DFT results

HSE06 hybrid DFT run on LaAlTe2 (Pm), -2.4% uniaxial strain along [001] finished: cell parameter a = 4.484 angstrom, b lattice parameter = 4.435 angstrom, length of lattice vector c = 6.169 angstrom, D_calc = 6.058 g cm⁻³, mean nearest-neighbour distance = 2.848 angstrom, shortest bond length from Al to its first coordination sphere = 2.657 angstrom
r2SCAN meta-GGA run on orthorhombic Sc₂RbCl₇ (#65), (001) in-plane biaxial strain of +3% finished: cell parameter a = 8.316 angstrom, b lattice parameter = 13.52 angstrom, length of lattice vector c = 4.949 angstrom, D_calc = 2.528 g cm⁻³, mean nearest-neighbour distance = 2.671 angstrom, shortest bond length from Rb to its first coordination sphere = 3.527 angstrom
r2SCAN meta-GGA run on trigonal Sr₃SSe₂ (#164), under 0.5 GPa finished: cell parameter a = 4.365 angstrom, length of lattice vector c = 10.70 angstrom, D_calc = 4.258 g cm⁻³, mean nearest-neighbour distance = 3.077 angstrom, shortest bond length from S to its first coordination sphere = 3.043 angstrom, longest S bond length in the first coordination shell = 3.043 angstrom
r2SCAN meta-GGA run on tetragonal Mg₂GeSiN₄ (#82) finished: cell parameter a = 4.637 angstrom, length of lattice vector c = 8.276 angstrom, D_calc = 3.832 g cm⁻³, mean nearest-neighbour distance = 1.851 angstrom
r2SCAN meta-GGA run on orthorhombic Hg₄SSe₂Te (#25) finished: cell parameter a = 4.392 angstrom, b lattice parameter = 8.799 angstrom, length of lattice vector c = 6.204 angstrom, D_calc = 7.756 g cm⁻³, mean nearest-neighbour distance = 2.645 angstrom, mean separation ⟨d⟩ between mercury and its 4 closest neighbors = 2.694 angstrom
HSE06 hybrid DFT run on orthorhombic SrZnO₂ (strontium zinc oxide) (#62), under 4 GPa finished: cell parameter a = 5.757 angstrom, b lattice parameter = 3.302 angstrom, length of lattice vector c = 11.19 angstrom, D_calc = 5.780 g cm⁻³, mean nearest-neighbour distance = 2.094 angstrom, shortest bond length from Zn to its first coordination sphere = 1.936 angstrom; vs experiment: SrZnO2 (Pnma): a = 5.84, b = 3.35, c = 11.37 Å (diffraction, on the paper's own axes)
r2SCAN meta-GGA run on rhombohedral Zn₂Hg₂MgTe₅ (#160) finished: cell parameter a = 4.496 angstrom, length of lattice vector c = 55.36 angstrom, D_calc = 6.140 g cm⁻³, mean nearest-neighbour distance = 2.722 angstrom
r2SCAN meta-GGA run on Cd2STe (P-4m2) finished: cell parameter a = 4.413 angstrom, length of lattice vector c = 6.177 angstrom, D_calc = 5.309 g cm⁻³, mean nearest-neighbour distance = 2.645 angstrom, shortest bond length from Te to its first coordination sphere = 2.802 angstrom, longest Te bond length in the first coordination shell = 2.802 angstrom
r2SCAN meta-GGA run on monoclinic ordered Sn₀.₅Si₀.₁₂₅Ge₀.₃₇₅ (#8) finished: cell parameter a = 16.03 angstrom, b lattice parameter = 4.294 angstrom, length of lattice vector c = 7.436 angstrom, D_calc = 5.278 g cm⁻³, mean nearest-neighbour distance = 2.540 angstrom, conventional-cell β = 117.6 deg
r2SCAN meta-GGA run on triclinic Bi₄O₇ (#2), (100) in-plane biaxial strain of -1.5% finished: cell parameter a = 6.816 angstrom, b lattice parameter = 6.901 angstrom, length of lattice vector c = 7.700 angstrom, D_calc = 9.341 g cm⁻³, mean nearest-neighbour distance = 2.132 angstrom, shortest bond length from Bi to its first coordination sphere = 2.066 angstrom; vs experiment: Bi4O7 (P-1): a = 6.725, b = 6.995, c = 7.796 Å (295 K, synchrotron and neutron powder diffraction, on the paper's own axes)
r2SCAN meta-GGA run on monoclinic BiInO₄ (#13), (001) in-plane biaxial strain of +1.5% finished: cell parameter a = 5.021 angstrom, b lattice parameter = 5.964 angstrom, length of lattice vector c = 5.323 angstrom, D_calc = 8.083 g cm⁻³, mean nearest-neighbour distance = 2.094 angstrom, shortest bond length from Bi to its first coordination sphere = 2.057 angstrom
r2SCAN meta-GGA run on tetragonal AgInTe₂ (silver indium telluride) (#121) finished: cell parameter a = 6.361 angstrom, length of lattice vector c = 13.87 angstrom, D_calc = 5.654 g cm⁻³, mean nearest-neighbour distance = 2.685 angstrom, shortest bond length from In to its first coordination sphere = 2.858 angstrom, longest In bond length in the first coordination shell = 2.858 angstrom; vs experiment: AgInTe2 (chalcopyrite, I-42d): density = 6.12 g/cm³ (X-ray)
r2SCAN meta-GGA run on orthorhombic GaS (gallium(II) sulfide) (#58), uniaxially strained by -1% along [100] finished: cell parameter a = 5.421 angstrom, b lattice parameter = 9.178 angstrom, length of lattice vector c = 3.655 angstrom, D_calc = 3.718 g cm⁻³, mean nearest-neighbour distance = 2.319 angstrom, shortest bond length from S to its first coordination sphere = 2.319 angstrom; vs experiment: unstrained GaS (hexagonal (lamellar), P63/mmc): density = 3.86 g/cm³
r2SCAN meta-GGA run on cubic Cu₄NiTa (#216) finished: cell parameter a = 6.655 angstrom, D_calc = 11.13 g cm⁻³, mean nearest-neighbour distance = 2.482 angstrom, mean separation ⟨d⟩ between copper and its 6 closest neighbors = 2.353 angstrom
r²SCAN+D3(BJ) run on Mo3SnS7Te (P3m1) finished: cell parameter a = 3.317 angstrom, length of lattice vector c = 24.97 angstrom, D_calc = 5.295 g cm⁻³, mean nearest-neighbour distance = 2.477 angstrom, shortest bond length from Te to its first coordination sphere = 2.704 angstrom, longest Te bond length in the first coordination shell = 2.704 angstrom
r²SCAN+D3(BJ) run on rhombohedral Se₄O₉ (#148), (0001) in-plane biaxial strain of -1% finished: cell parameter a = 8.895 angstrom, length of lattice vector c = 14.07 angstrom, D_calc = 4.752 g cm⁻³, mean nearest-neighbour distance = 1.730 angstrom, shortest bond length from Se to its first coordination sphere = 1.669 angstrom, longest Se bond length in the first coordination shell = 1.852 angstrom
r2SCAN meta-GGA run on rhombohedral Ga₃In₂P₃As₂ (#160), (11-20) in-plane biaxial strain of +1% finished: cell parameter a = 4.064 angstrom, length of lattice vector c = 50.25 angstrom, D_calc = 4.763 g cm⁻³, mean nearest-neighbour distance = 2.442 angstrom, shortest bond length from As to its first coordination sphere = 2.454 angstrom, longest As bond length in the first coordination shell = 2.658 angstrom
r2SCAN meta-GGA run on YTlSSe (P-6m2) finished: cell parameter a = 4.083 angstrom, length of lattice vector c = 15.31 angstrom, D_calc = 6.077 g cm⁻³, mean nearest-neighbour distance = 2.922 angstrom
DFT (PBEsol) run on monoclinic WV₂ (#12) finished: cell parameter a = 4.368 angstrom, b lattice parameter = 3.044 angstrom, length of lattice vector c = 6.643 angstrom, D_calc = 11.37 g cm⁻³, mean nearest-neighbour distance = 2.541 angstrom, mean separation ⟨d⟩ between tungsten and its 14 closest neighbors = 2.824 angstrom
r2SCAN meta-GGA run on monoclinic SnPbZnMgS₄ (#10), uniaxially strained by +1.2% along [010] finished: cell parameter a = 6.691 angstrom, b lattice parameter = 3.917 angstrom, length of lattice vector c = 6.864 angstrom, D_calc = 5.310 g cm⁻³, mean nearest-neighbour distance = 2.684 angstrom, shortest bond length from Pb to its first coordination sphere = 2.944 angstrom
r2SCAN meta-GGA run on orthorhombic InS (indium monosulfide) (#58), (100) in-plane biaxial strain of -2.4% finished: cell parameter a = 4.948 angstrom, b lattice parameter = 10.39 angstrom, length of lattice vector c = 3.867 angstrom, D_calc = 4.905 g cm⁻³, mean nearest-neighbour distance = 2.514 angstrom, shortest bond length from S to its first coordination sphere = 2.514 angstrom; vs experiment: InS (Pnnm): a = 4.443, b = 10.642, c = 3.94 Å (diffraction, on the paper's own axes); unstrained InS (Pnnm): density = 5.18 g/cm³
HSE06+D3 run on alpha-N (Pa-3) (remark: doubtful: two programs disagree under rev-vdW-DF2) finished: cell parameter a = 5.543 angstrom; vs experiment: a = 5.66 Å (cubic)
HSE06 hybrid DFT run on tetragonal SnMnSr₂O₆ (#87), (001) in-plane biaxial strain of -2.4% finished: cell parameter a = 5.376 angstrom, length of lattice vector c = 8.051 angstrom, D_calc = 6.350 g cm⁻³, mean nearest-neighbour distance = 2.027 angstrom, shortest bond length from O to its first coordination sphere = 1.862 angstrom, longest O bond length in the first coordination shell = 2.089 angstrom
r2SCAN meta-GGA run on hexagonal ordered Si₀.₅Ge₀.₅ (#187), (0001) in-plane biaxial strain of +0.5% finished: cell parameter a = 3.925 angstrom, length of lattice vector c = 6.444 angstrom, D_calc = 3.890 g cm⁻³, mean nearest-neighbour distance = 2.385 angstrom, shortest bond length from Ge to its first coordination sphere = 2.405 angstrom, longest Ge bond length in the first coordination shell = 2.469 angstrom
DFT (PBEsol) run on cubic VTl₂F₆ (#225), uniaxially strained by +0.8% along [111] finished: cell parameter a = 8.498 angstrom, D_calc = 6.209 g cm⁻³, mean nearest-neighbour distance = 2.104 angstrom, shortest bond length from Tl to its first coordination sphere = 3.007 angstrom, longest Tl bond length in the first coordination shell = 3.029 angstrom, average transverse strain = -0.294 %
DFT (PBEsol) run on monoclinic ordered SnS₀.₄Te₀.₆ (#8), (001) in-plane biaxial strain of +1% finished: cell parameter a = 7.524 angstrom, b lattice parameter = 4.344 angstrom, length of lattice vector c = 17.40 angstrom, D_calc = 6.142 g cm⁻³, mean nearest-neighbour distance = 2.915 angstrom, shortest bond length from S to its first coordination sphere = 2.793 angstrom
r2SCAN meta-GGA run on rhombohedral GaIn₄P₂Sb₃ (#160), (0001) in-plane biaxial strain of +0.8% finished: cell parameter a = 4.426 angstrom, length of lattice vector c = 53.72 angstrom, D_calc = 5.226 g cm⁻³, mean nearest-neighbour distance = 2.645 angstrom, shortest bond length from P to its first coordination sphere = 2.557 angstrom, longest P bond length in the first coordination shell = 2.661 angstrom
HSE06 hybrid DFT run on tetragonal AgCs₃Br₂ (#139) finished: cell parameter a = 5.287 angstrom, length of lattice vector c = 22.47 angstrom, D_calc = 3.524 g cm⁻³, mean nearest-neighbour distance = 3.679 angstrom
r2SCAN meta-GGA run on orthorhombic Ti₂HfN₂ (#71) finished: cell parameter a = 3.116 angstrom, b lattice parameter = 4.108 angstrom, length of lattice vector c = 9.612 angstrom, D_calc = 8.159 g cm⁻³, mean nearest-neighbour distance = 2.098 angstrom
r2SCAN meta-GGA run on SrIrNi (Imma) finished: cell parameter a = 5.249 angstrom, b lattice parameter = 5.372 angstrom, length of lattice vector c = 7.578 angstrom, D_calc = 10.52 g cm⁻³, mean nearest-neighbour distance = 2.795 angstrom
HSE06 hybrid DFT run on wolframite InTaO4 (P2/c), -1% biaxial strain in the (001) plane finished: cell parameter a = 4.788 angstrom, b lattice parameter = 5.740 angstrom, length of lattice vector c = 5.210 angstrom, D_calc = 8.346 g cm⁻³, mean nearest-neighbour distance = 1.956 angstrom, shortest bond length from In to its first coordination sphere = 2.118 angstrom; vs experiment: InTaO4 (wolframite, P2/c): a = 4.826, b = 5.775, c = 5.155 Å (powder XRD, on the paper's own axes)
r2SCAN meta-GGA run on monoclinic Cu₂Te₂S (#12), (001) in-plane biaxial strain of +1.5% finished: cell parameter a = 16.98 angstrom, b lattice parameter = 4.012 angstrom, length of lattice vector c = 6.718 angstrom, D_calc = 6.026 g cm⁻³, mean nearest-neighbour distance = 2.400 angstrom, shortest bond length from S to its first coordination sphere = 2.279 angstrom